Simulation summary

Q: What does SCAN+rVV10 give for Sc$_{2}$SbTe [R$\bar{3}$m, rhombohedral]?
A: The DOS near E$_{F}$ (about ±0.2 eV) is 0.501 states/eV per atom and the Fermi velocity averaged over the Fermi surface is 5.035 10⁵ m/s.

Q: What does PET-OMAD-S (machine-learned potential) give for TiWGe [P$\bar{6}$2m, hexagonal]?
A: The elastic stiffness coefficient c$_{44}$ is 84.09 GPa, the Poisson's ratio (Voigt–Reuss–Hill average) is 0.329, the polycrystalline longitudinal elastic wave velocity v$_{l}$ is 5.147 km/s, the transverse acoustic velocity v$_{T}$ in polycrystalline form is 2.600 km/s and the Θ$_{D}$ (elastic) is 348.8 K.

Q: What does r2SCAN+D3(BJ) give for AuGaSe2 [I-42d]?
A: The average volume per atom is 24.3 A^3/atom.

In the lab, CuSiO3 (R-3) shows a volume of 15.50 Å³/atom (diffraction).
Q: What does SevenNet-0+D3(BJ) (machine-learned potential) give for copper metasilicate [Pmma, orthorhombic] (remark: not the ground state)?
A: The average volume per atom is 11.4 A^3/atom.

Task: estimate the r2SCAN result for Al$_{3}$BN$_{4}$ [P$\bar{4}$3m, cubic] (at 1.5 GPa).
Answer: static k value 9.5

Task: estimate the LDA result for Cs$_{2}$RbNbSe$_{3}$Te [Cm, monoclinic].
Answer: reciprocal of the direction-averaged inverse hole effective mass 1.619 m0 and formation energy referenced to the R3m phases of Rb$_{3}$NbSe$_{3}$Te and Cs$_{3}$NbSe$_{3}$Te 2.577 meV atom⁻¹

Task: estimate the PET-OMat-S (machine-learned potential) result for MgHg4Se4Te [I-4m2] (+1.2% biaxial strain in the (001) plane).
Answer: average volume per atom 31.3 A^3/atom

Q: What does LDA give for YSeI [Pmmn, orthorhombic] (ε$_{biax}$ = -3% in the (001) plane)?
A: The strain energy E$_{s}$ is 16.81 meV atom⁻¹ and the direction-averaged in-plane stress σ$_{ip}$ (positive for tension) is -2.776 GPa.